Computed values

crystal	symmetry	system	lab value	functional	computed band gap [eV]
Cu2TlGaS4	I-4	-	-	PBE0	1.56
RbNaPb2Cl6	P4/mmm	-	-	HSE06+D3(BJ)	2.36
Sn3HfF10	Pmmm	external pressure of 9 GPa	-	PBE0@PBE	3.89
NbWMo2S8	Imm2	-	-	DFT (r2SCAN)	0.00
Na2GeO3 (sodium metagermanate)	Cmc2_1	-	-	WC	3.13
zinc aluminate spinel	-	biaxially strained by +1.5% in the (001) plane	-	HSE06@PBE	5.56
Mo4S7Se	P3m1	-1.5% biaxial strain in the (0001) plane	-	PBE+D3(BJ)	0.64
HfTiO4 (hafnium titanate)	P-4m2	external pressure of 20 GPa	HfTiO4 (orthorhombic, Pbcn): optical gap = 3.42 eV (film, as deposited, indirect allowed transition, XPS Hf:Ti 0.48:0.52, optical absorption)	DFT-PBE	2.42
Pb3S2Se	P-3m1	under uniaxial strain of +1.5% in the [11-20] direction, other dimensions fixed	-	HSE06@PBE	0.61
Ta2WGe6	C222	-	-	RPBE	0.00
Pb2SSe	R-3m	-	PbS0.5Se0.5 (alloy, Fm-3m): band gap = 0.33 eV (300 K)	rSCAN	0.64
CdCl2 (cadmium dichloride)	-	2D sheet	-	DFT-PBEsol	3.99